Calculated properties

When perovskite GdInO<sub>3</sub> is calculated with LC-ωPBE, the calculated largest energy gap near the Fermi level is 9.590 eV, the calculated ε(lowest unoccupied) − ε(highest occupied) is 9.590 eV and the largest single-site spin moment (m<sub>max</sub>) is 6.902 Bohr magnetons.
When a gold-on-copper substitution in cubic LaCu<sub>4</sub>Ga (F-43m) (1 of 16 replaced) is calculated with r2SCAN0+SOC, the calculated largest energy gap near the Fermi level is 1.012 eV and the calculated ε(lowest unoccupied) − ε(highest occupied) is 1.012 eV.
When a neutral Po interstitial in Pb2Bi2S3Po2 (P-3m1) (36-atom cell) is calculated with hybrid DFT (HSE06), the calculated largest energy gap near the Fermi level is 0.342 eV and the calculated ε(lowest unoccupied) − ε(highest occupied) is 0.000 eV.
When Ir substituting for Co in Mg2Co3CuO8 (R3m) (1 in 6) is calculated with DFT (r2SCAN), the calculated largest energy gap near the Fermi level is 0.336 eV and the calculated ε(lowest unoccupied) − ε(highest occupied) is 0.025 eV.
When rhombohedral BiFeO3 (R3c) is calculated with DFT (r2SCAN), the calculated largest energy gap near the Fermi level is 1.929 eV and the calculated ε(lowest unoccupied) − ε(highest occupied) is 1.929 eV.
When Li2Ti6O13 (C2/m) is calculated with PBEsol+U, the calculated largest energy gap near the Fermi level is 3.181 eV and the calculated ε(lowest unoccupied) − ε(highest occupied) is 3.181 eV. Experimentally, it has a band gap of 3.52 eV (powder).
When monoclinic Bi<sub>2</sub>Se<sub>3</sub>O<sub>10</sub> (C2/c) is calculated with HSE12, the calculated largest energy gap near the Fermi level is 5.539 eV and the calculated ε(lowest unoccupied) − ε(highest occupied) is 5.539 eV.
We ran DFT (r2SCAN) on monoclinic K<sub>2</sub>Cu<sub>2</sub>GeS<sub>4</sub> (P2/c) and found that its calculated largest energy gap near the Fermi level is 1.710 eV and its calculated ε(lowest unoccupied) − ε(highest occupied) is 1.710 eV. When K2Cu2GeS4 (monoclinic) is measured, the band gap is 2.3 eV (single crystal).
We ran hybrid DFT (HSE06) on the neutral gadolinium vacancy in hexagonal MgGd<sub>3</sub>AlS<sub>7</sub> (P6<sub>3</sub>) (supercell of 24 atoms) and found that its calculated largest energy gap near the Fermi level is 2.746 eV and its calculated ε(lowest unoccupied) − ε(highest occupied) is 0.000 eV.
When a zinc-on-molybdenum substitution in molybdenite (MoS<sub>2</sub>) (P6<sub>3</sub>/mmc) (1 of 18 replaced) is calculated with B3LYP (remark: doubtful: the moment doesn't fit the electron count, so bands are partly filled on this k-mesh), the calculated largest energy gap near the Fermi level is 0.406 eV, the calculated ε(lowest unoccupied) − ε(highest occupied) is 0.000 eV, the total magnetization of the cell is 1 Bohr magnetons and the largest single-site spin moment (m<sub>max</sub>) is 0.130 Bohr magnetons.
When a gallium-on-germanium substitution (site 2 of 2) in monoclinic SiGe<sub>2</sub>N<sub>4</sub> (P2<sub>1</sub>/m) (1 of 8 replaced) is calculated with hybrid DFT (HSE06), the calculated largest energy gap near the Fermi level is 3.417 eV, the calculated ε(lowest unoccupied) − ε(highest occupied) is 0.000 eV, the total magnetization of the cell is 0.999 Bohr magnetons and the largest single-site spin moment (m<sub>max</sub>) is 0.234 Bohr magnetons.
When a neutral Se interstitial in ZrSe2Br2 (P-1) (30-atom cell) is calculated with HSE06+D3(BJ), the calculated largest energy gap near the Fermi level is 1.835 eV and the calculated ε(lowest unoccupied) − ε(highest occupied) is 1.835 eV.
We ran GW (G0W0@r2SCAN) on SO3 (P21/c) and found that its calculated largest energy gap near the Fermi level is 9.168 eV and its calculated ε(lowest unoccupied) − ε(highest occupied) is 9.168 eV.
We ran DFT (r2SCAN) on Cl substituting for Te (site 3 of 8) in MgCd7Te8 (Cm) (1 in 24) (remark: doubtful) and found that its calculated largest energy gap near the Fermi level is 0.901 eV.
We ran WC on an oxygen-on-nitrogen substitution (next to 1 Ga and 3 In) in rhombohedral InGaN<sub>2</sub> (R3m) (1 of 14 replaced) and found that its calculated largest energy gap near the Fermi level is 0.230 eV and its calculated ε(lowest unoccupied) − ε(highest occupied) is 0.000 eV. Measurements on In0.5Ga0.5N (alloy, wurtzite, P63mc) find a band gap of 1.75 eV (film, 295 K, optical absorption).
When monoclinic CdHg<sub>2</sub>Zn<sub>3</sub>Te<sub>6</sub> (Pm) is calculated with hybrid DFT (HSE06), the calculated largest energy gap near the Fermi level is 1.133 eV and the calculated ε(lowest unoccupied) − ε(highest occupied) is 1.133 eV.